DFT results

With r2SCAN, we obtain for ordered Mg0.5Zn0.5GeO3 in R3 a calculated smallest direct gap of 3.772 eV. Calculations on Na3Cl2I in P-3m1 (+2.4% biaxial strain in the (0001) plane, other dimensions held) with PET-MAD-S 1.6 (machine-learned potential) (remark: without LO-TO splitting) yield a highest zone-center phonon of 201 cm⁻¹. When MgCl2 (R-3m) is measured, the volume is 21.88 Å³/atom (diffraction). With revPBE+D3, we obtain for CdCl2-type magnesium dichloride a volume of 22.5 Å³ per atom. As measured, S (Fddd) has a volume of 25.52 Å³/atom (diffraction). With PBE, we obtain for sulphur in P3121 (remark: doubtful) a volume of 32.3 Å³ per atom.